{"formula": "ordered WSe1.5S0.5", "case": "two-dimensional crystal", "xc": "HSE06@PBE", "calculated energy band gap [eV]": 2.08}
{"formula": "Ag2Se", "sg": "P212121", "case": "+1.5% biaxial strain in the (001) plane", "xc": "r2SCAN meta-GGA", "calculated energy band gap [eV]": 0.00, "experiment": "unstrained Ag2Se (P212121): band gap 0.07 eV (approximate)"}
{"formula": "orthorhombic lanthanum orthochromite", "case": "no spin", "xc": "HSE06 hybrid DFT", "calculated energy band gap [eV]": 0.00, "experiment": "LaCrO3 (Pnma): band gap 3.21 eV (powder)"}
{"formula": "AlCuNBr", "sg": "R3m, No. 160", "case": "on the lattice of CuAlNCl", "xc": "DFT (PBEsol)", "calculated energy band gap [eV]": 0.00}
{"formula": "LiNa5Se3", "sg": "P-62m, No. 189", "case": "at 2 GPa", "xc": "DFT (PBE)", "calculated energy band gap [eV]": 0.99}
{"formula": "AgSiF6", "sg": "P-1", "xc": "DFT-LDA", "remark": "doubtful: it relaxed to a cell whose proportions differ from the given one's by over 8%", "calculated energy band gap [eV]": 0.00}
{"formula": "ordered Ta0.25Nb0.75N", "sg": "C2/m, No. 12", "case": "at 10 GPa", "xc": "SCAN", "calculated energy band gap [eV]": 0.00}
{"formula": "ordered In0.5Ga0.5N", "sg": "P3m1, No. 156", "xc": "GW (G0W0@PBE)", "calculated energy band gap [eV]": 0.77, "experiment": "In0.5Ga0.5N (alloy, wurtzite, P63mc): band gap 1.75 eV (film, 295 K, optical absorption)"}
{"formula": "Ti5SiN8", "sg": "R-3m, No. 166", "case": "on the lattice of Ge5SiN8", "xc": "DFT (PBE)", "calculated energy band gap [eV]": 0.22}
{"formula": "InGa2AlP4", "sg": "Pm", "case": "+1.5% biaxial strain in the (010) plane, other dimensions held", "xc": "HSE06@PBE", "calculated energy band gap [eV]": 1.63}
{"formula": "CuZr", "sg": "Cm", "case": "+3% biaxial strain in the (010) plane", "xc": "DFT (PBEsol)", "calculated energy band gap [eV]": 0.00}
{"formula": "In2AlP3", "sg": "Cc", "xc": "RPBE", "calculated energy band gap [eV]": 1.49}
{"formula": "Tl2MnGeTe4", "sg": "I-42m", "case": "+1.2% biaxial strain in the (001) plane", "xc": "DFT (PBEsol)", "remark": "doubtful: the gap is so narrow that the bands may be crossed or inverted", "calculated energy band gap [eV]": 0.05}
{"formula": "CaCu5-type Co5Gd", "case": "-4.5% uniaxial strain along [0001]", "xc": "LAK", "calculated energy band gap [eV]": 0.00}
{"formula": "InScZnO4", "sg": "R3m", "xc": "DFT-LDA", "calculated energy band gap [eV]": 1.90}
{"formula": "Al4TeSeS2", "sg": "P3m1, No. 156", "case": "at 3 GPa", "xc": "HSE06@PBE", "calculated energy band gap [eV]": 0.90}
{"formula": "ordered Ge0.1875Si0.8125", "sg": "Pm, No. 6", "case": "-1.5% biaxial strain in the (001) plane", "xc": "PBE0@PBE", "remark": "doubtful: the k-points may have missed a band edge, or a crossing of bands", "calculated energy band gap [eV]": 1.64}
{"formula": "Pb2MgMoO6", "sg": "I4/m", "case": "-2% biaxial strain in the (001) plane", "xc": "HSE06@PBE", "calculated energy band gap [eV]": 2.85}
{"formula": "TiO2 (titanium(IV) oxide)", "sg": "P42/nmc, No. 137", "xc": "HSE06 hybrid DFT", "calculated energy band gap [eV]": 4.02, "experiment": "TiO2 (I41/amd): optical gap 3.2 eV (the edge, not the first allowed direct transition, at room temperature, by optical absorption)"}
{"formula": "InKSe2", "sg": "I-42d, No. 122", "case": "+1% biaxial strain in the (001) plane", "xc": "HSE06@PBE", "calculated energy band gap [eV]": 2.04, "experiment": "InKSe2 (C2/c): optical gap 2.71 eV (at an unstated temperature, from a Tauc plot of absorption, on a film)"}
{"formula": "In4SbAs3", "sg": "P-43m", "xc": "DFT-LDA", "calculated energy band gap [eV]": 0.00}
{"formula": "ordered GaTe0.25Se0.75", "sg": "P3m1, No. 156", "case": "-2.25% uniaxial strain along [1-100], other dimensions held", "xc": "MS2", "calculated energy band gap [eV]": 0.55}
{"formula": "ordered InP0.5As0.5", "sg": "P-4m2, No. 115", "case": "-1.2% biaxial strain in the (001) plane", "xc": "PBE+D3", "calculated energy band gap [eV]": 0.00}
{"formula": "InGaSSe", "sg": "P-6m2", "case": "-1% biaxial strain in the (0001) plane", "xc": "HSE06@PBE", "calculated energy band gap [eV]": 1.50}
{"formula": "Al2Ga3As4Sb", "sg": "R3m, No. 160", "case": "+2.4% biaxial strain in the (0001) plane", "xc": "DFT (PBEsol)", "calculated energy band gap [eV]": 0.00}
{"formula": "A15 AuV3", "xc": "revPBE", "calculated energy band gap [eV]": 0.00, "experiment": "band gap 0 eV (A15, a metal, no gap)"}
{"formula": "Al2FeCrGe2", "sg": "P-4m2, No. 115", "case": "+3% biaxial strain in the (100) plane, other dimensions held", "xc": "DFT (PBEsol)", "calculated energy band gap [eV]": 0.00}
{"formula": "LiH2N", "sg": "P42/ncm, No. 138", "xc": "vdW-DF-C09", "calculated energy band gap [eV]": 3.41}
{"formula": "cubic calcium hafnium oxide", "case": "at 12 GPa", "xc": "HSE06@PBE", "calculated energy band gap [eV]": 5.67}
{"formula": "wurtzite GaN", "sg": "P63mc", "xc": "DFT (PBE)", "calculated energy band gap [eV]": 1.96, "experiment": "band gap 3.5 eV (hexagonal, 0 K)"}
{"formula": "ordered Mg0.75Zn0.25O", "sg": "P4/mmm, No. 123", "case": "at 10 GPa", "xc": "GW (G0W0@PBE)", "calculated energy band gap [eV]": 5.10}
{"formula": "Ga4Se3S", "sg": "P3m1", "xc": "DFT-LDA", "calculated energy band gap [eV]": 0.87}